DFT results

compound	space group	case	experimental value	functional	remark	result
Na2TlAs	P21/m	(010) surface, 6.8 Å film	-	DFT (LDA)	-	CBM depth below vacuum 2.82 eV
L10 NiPt	No. 123	-	Ni0.5Pt0.5 (alloy, Fm-3m): ordered moment = 0.28 μB (for Ni, magnetic diffuse neutron scattering)	GAM	-	average DOS within approximately ±0.4 eV of the Fermi level 1.339 states/eV per atom; spin polarisation near the Fermi level -62.42 %; largest local magnetic moment (spin contribution) 0.836 Bohr magnetons
ZnIn2S2Se2	P1	As substituting for S (site 2 of 2), 1 in 10	-	DFT (LDA)	-	net spin magnetisation per cell 1 Bohr magnetons; largest local magnetic moment (spin contribution) 0.669 Bohr magnetons
HfPd<sub>2</sub>In	No. 123	Ag<sub>In</sub>, +1.6% biaxial strain in the (001) plane (indexed on the ordered cell), 25% Ag doping	-	DFT (r2SCAN)	-	average DOS within approximately ±0.4 eV of the Fermi level 0.526 states/eV per atom
BaAgGaGe<sub>2</sub>	No. 119	Pb<sub>Ga</sub>, substitution level 1/5	-	DFT (r2SCAN)	-	a-axis length 4.698 Å; length of lattice vector c 10.65 Å; ⟨d<sub>NN</sub>⟩ (dopant site, 4-fold coordination) 2.933 Å; atomic volume change ΔΩ/Ω<sub>0</sub> 2.774 %
Mg9In2Al	P4/mmm	neutral Al-on-In antisite, 48-atom cell	-	DFT (LDA)	-	average DOS within approximately ±0.4 eV of the Fermi level 0.374 states/eV per atom
stannite-type CCoTS	-	Mn<sub>Cu</sub>, substitution level 1/8	-	MACE-MPA-0 (machine-learned potential)	-	energy of substitution -0.31 eV
Al<sub>4</sub>Zr<sub>2</sub>C<sub>5</sub>	No. 12	-	-	SG4	-	average DOS within approximately ±0.4 eV of the Fermi level 0.175 states/eV per atom
NaAlP2S6	Fdd2	neutral S vacancy (site 2 of 3), 40-atom cell	-	DD-RSH-CAM	-	theoretical largest E<sub>g</sub> near the Fermi energy 3.986 eV; theoretical energy separation between the highest filled and lowest empty states 3.986 eV
PuSi	Pnma	(001) surface, 11.2 Å film	-	hybrid DFT (HSE06)	doubtful: it includes the strain energy of another functional's geometry	surface energy γ 1.36 J/m^2
VTi<sub>3</sub>C<sub>3</sub>N	No. 160	(11-20) face, thickness t = 7.5 Å	-	HISS	-	WF 3.86 eV
RbKS	Pnma	-	-	hybrid DFT (HSE06)	-	a-axis length 8.300 Å; unit-cell parameter b 4.999 Å; length of lattice vector c 9.505 Å
Ca2Ir3ZnGa4	P-4m2	-	-	vdW-DF	-	average DOS within approximately ±0.4 eV of the Fermi level 0.463 states/eV per atom
AuGeTe<sub>4</sub>	-	thin (100)-oriented layer, thickness: approx. 10 Å, indexing: ordered cell, substitution: S for outermost Te	-	DFT (PBEsol)	-	mean nearest-neighbour (NN) spacing 2.548 Å; vertical distance between the top and bottom atoms 7.391 Å; shortest interatomic distance between a substituted site and the remainder of the film 2.354 Å
HfCoNiGa	F-43m	-	-	DFT (r2SCAN)	-	mean atomic volume 13.8 Å^3/atom
Ba<sub>3</sub>MoO<sub>6</sub>	No. 12	(010) face, thickness t = 9.1 Å	-	r2SCAN+D3(BJ)	doubtful: the cells may differ in a second way, such as a distortion that only some of them made, so their differences needn't come from the stated change	CBM depth below vacuum 2.86 eV